Calculated properties

Li2MgCdBiSb [Pmm2, orthorhombic] by DFT-PBEsol -> elastic-constant Debye temperature TD 233.6 K
In4GaAs5 [Imm2] by DFT-PBEsol -> bulk modulus B0 58 GPa
ZrSn2O6 [P-31m], on the lattice of ZrGe2O6 by PET-OMAD-S (machine-learned potential) -> lowest optical phonon frequency at Γ (imaginary shown as negative) 53.02 cm⁻¹
MoBr6 [P-31m, trigonal] by DFT (LDA) -> theoretical energy band gap 0.00 eV
Pb5SSe4 [R3m, rhombohedral] by DFT-PBEsol -> reciprocal of the direction-averaged inverse hole effective mass 0.525 m0
Cd2SeO [P-4m2, tetragonal] by DFT-r2SCAN -> highest Gamma-point phonon wavenumber of the calculated cell 387.4 cm⁻¹
Mn2ReFeB4 [Pm, monoclinic] by DFT-r2SCAN -> cell volume per atom 8.9 Å³ per atom
SnAgGe [F-43m, cubic], using the SnPtGe cell parameters by DFT-PBEsol (remark: without LO-TO splitting) -> highest optical phonon frequency at Γ 167 cm⁻¹
TaVGa2 [Amm2], -0.8% biaxial strain in the (001) plane by DFT-r2SCAN -> longest V bond length in the first coordination shell 3.293 angstrom
YGaSe3 [P3m1, trigonal] by rev-vdW-DF2 (remark: without LO-TO splitting) -> highest optical phonon frequency at Γ 277 cm⁻¹
LaFe2C2 [I4/mmm, tetragonal], +4.5% (001) biaxial strain, out-of-plane dimension fixed by DFT-PBEsol (remark: without LO-TO splitting) -> highest optical phonon frequency at Γ 562 cm⁻¹
NaZnSb [P6_3mc, hexagonal] by PET-OMat-S (machine-learned potential) -> lowest optical phonon frequency at Γ (imaginary shown as negative) 74.56 cm⁻¹
PrRuSi [P4/nmm] by DFT-PBEsol (remark: doubtful: a missing or small moment may come from starting with too little spin, or none) -> cell volume per atom 18.7 Å³ per atom; vs observed: volume = 20.15 Å³/atom (diffraction)
Ruddlesden-Popper Ba2SnO4 by DFT (LDA) -> theoretical minimum direct energy gap 3.084 eV
Hf2Sn [I4/mmm, tetragonal] by PET-OMAD-S (machine-learned potential) -> E_form -0.37 eV atom⁻¹
Al4AsSb3 [P-4m2, tetragonal] by DFT-PBEsol -> effective mass of electrons 0.15 m0
L10 VPt, -2% biaxial strain parallel to (001) by DFT-HSE06 (remark: without LO-TO splitting) -> highest optical phonon frequency at Γ 244 cm⁻¹
Cd5HgZn2S8 [P3m1, trigonal] by Stillinger-Weber (force field) -> bulk modulus B0 72 GPa
CsKPb2O3 [C2, monoclinic] by evGW0@PBEsol -> theoretical energy band gap 2.75 eV
zincblende BeO, +3% biaxial strain parallel to (001) by DFT-r2SCAN -> energy difference ΔE with respect to the unstrained lattice 13.04 meV atom⁻¹, mean in-plane normal stress in the tension-positive convention 10.07 GPa
Hf2SiGeO8 [I-4m2, tetragonal] by SevenNet-l3i5 (machine-learned potential) -> E_form -2.89 eV atom⁻¹
LiTl2GaF6 [P-3m1, trigonal] by DFT-PBEsol -> cell volume per atom 15.1 Å³ per atom
WNi4 [I4/m], +1% uniaxial strain along [100] by DFT-r2SCAN (remark: without LO-TO splitting) -> highest optical phonon frequency at Γ 269 cm⁻¹
WVC [P-3m1] by DFT-r2SCAN -> phonon-limited basal-plane resistivity at room temperature 14.30 μΩ cm, c-axis ρe-ph at room temperature 11.52 μΩ cm, dimensionless electron–phonon coupling λel-ph 0.351, electron mean free path at room temperature 7.651 nm
LuAuO [P4/nmm], on the lattice of LaAuO by DFT-r2SCAN -> mean NN distance 2.443 angstrom, average Lu-site bond length (4 nearest neighbors) 2.250 angstrom
ScAgO [P4/nmm, tetragonal] by DFT-r2SCAN (remark: without LO-TO splitting) -> highest optical phonon frequency at Γ 592 cm⁻¹
SrPbS2O8 [P-3m1, trigonal], using the SrCaS2O8 cell parameters by MACE-MPA-0 (machine-learned potential) -> lowest optical phonon frequency at Γ (imaginary shown as negative) -78.33 cm⁻¹
InAl3AsBi3 [Amm2] by DFT-HSE06 -> cell volume per atom 30.8 Å³ per atom
CsScSeTe [R3m, rhombohedral] by DFT-PBEsol -> elastic-constant Debye temperature TD 217.5 K
Cd3Zn2S4Se [R3m, rhombohedral], uniaxial [11-20] strain of -1% by MACE-MPA-0 (machine-learned potential) -> cell volume per atom 24.4 Å³ per atom
SiSe2 [I-42d, tetragonal] by HSE12 -> theoretical energy band gap 3.72 eV; vs observed: SiSe2 (phase not stated): band gap = 2.4 eV
In2Al2N3As [Pmm2, orthorhombic] by DFT-PBEsol -> lowest optical phonon frequency at Γ (imaginary shown as negative) 65.83 cm⁻¹